DFT results

Ir₅Mn(0 0 1) (#12)
functional: r2SCAN
surface formation energy: 2.32 J/m2

O₃P₄S₆(0 0 1) (#11)
functional: r2SCAN+D4
VBM depth below vacuum: 7.06 eV

perovskite calcium hafnium sulfide
functional: derived from r2SCAN and from the RPA on formation and cohesion (on r2SCAN's orbitals)
RPA correction to the DFT formation energy: 0.041 eV/atom

mercury(II) molybdate (#15)
functional: r2SCAN
heat of formation: -1.58 eV/atom

antiperovskite Fe₃NNi(1 1 1)
functional: r2SCAN
work function Φ: 5.28 eV

F₅Li₂V (#15)
functional: r2SCAN+U
volume per atom: 10.4 Å³ per atom

Co₄NiZr₅ (#123)
functional: r2SCAN
heat of formation: -0.31 eV/atom

Sr2NBr (R-3m)
functional: r2SCAN
B_0: 50 GPa

karrooite (magnesium dititanate) (#63)
functional: r2SCAN
volume per atom: 11.3 Å³ per atom
expt.: volume 11.37 Å³/atom (diffraction)

alpha'-strontium orthosilicate(0 1 1)
functional: r2SCAN
surface formation energy: 0.94 J/m2

F₆InLiTl₂ (#225)
functional: HSE06
calculated minimum direct band gap: 5.14 eV
calculated E_gap with SO coupling: 4.98 eV

PbS₃ (#41)
functional: HSE06
calculated VBM–CBM gap: 1.81 eV